First-principles data

| Compound | Symmetry | System | Functional | Result | experiment |
|---|---|---|---|---|---|
| scheelite-type GeO4Zr | - | under biaxial strain of -0.8% in the (100) plane | rigid-ion Morse (force field) | volume 10.4 Å³ per atom | unstrained GeO4Zr (I41/a): volume 10.41 Å³/atom (diffraction) |
| AlGa2Y4 | R-3m | - | DFT-r2SCAN | density of states within about 0.2 eV of the Fermi level 0.850 states/eV per atom | - |